First-principles data

Crystal	Symmetry	Case	Method	Atomic volume [Å3/atom]	experiment
BaAgP	P63/mmc	-	r²SCAN	26	volume = 25.76 Å³/atom (diffraction)
BeZnSe2	R3m	+3% uniaxial strain along [0001]	r²SCAN	20	-
CuInPtTi	F-43m, #216	-	DFT-LDA	15	-
AgBr2Li3	I4/mmm, #139	-	GGA-PBEsol	20	-
Al3AsInP3	Amm2, #38	-	GGA-PBEsol	22	-
MoNb2Si2	P4/mbm, #127	-	HISS	15	-
AuInZr	P63/mmc, #194	-	MS0	20	-
Cu2InSr2	Immm, #71	-	GGA-PBEsol	25	-
Al4CuIr	R-3m, #166	-	MACE-MPA-0 (machine-learned potential)	17	-
Cd4STe4Zn	R3m, #160	-	r²SCAN+SOC	32	-
ZnHg4Se2Te3	I-4m2	-	N12	32	-
CrTa2Ti	P4/mmm, #123	-	WC	16	-
high-cristobalite AlO4P	-	-	OFR2	18	AlO4P (P3121): volume = 12.86 Å³/atom (diffraction)
Ca2GaNRu	P4/mmm, #123	-	PET-OMat-S (machine-learned potential)	19	-
Mg4SSe3	R3m	-	GGA-PBEsol	25	-
AlAuBaGa2	Imm2, #44	-	GGA-PBEsol	22	-
NiTi2W	Fm-3m, #225	+0.5% uniaxial strain along [001]	HSEsol+SOC	14	-
Pb2S3SeSn2	R-3m, #166	-	GGA-PBEsol	25	-
CdHgSTe	Pmm2, #25	-0.8% biaxial strain in the (001) plane	GGA-PBEsol	29	-
BaSn2Te4Tl2	C2/m, #12	-	GGA-PBEsol	34	-
AgAu5Cd2	I4/mmm, #139	-	GGA-PBEsol	17	-
AuInTe2	P1, #1	+1.6% biaxial strain in the (001) plane	DFT-LDA	29	-
Mg2O6SrTe	R-3, #148	at 10 GPa	GGA-PBEsol	12	-
Sn6STe5	P-3m1	-3% biaxial strain in the (10-10) plane	PET-OMat-S (machine-learned potential)	31	-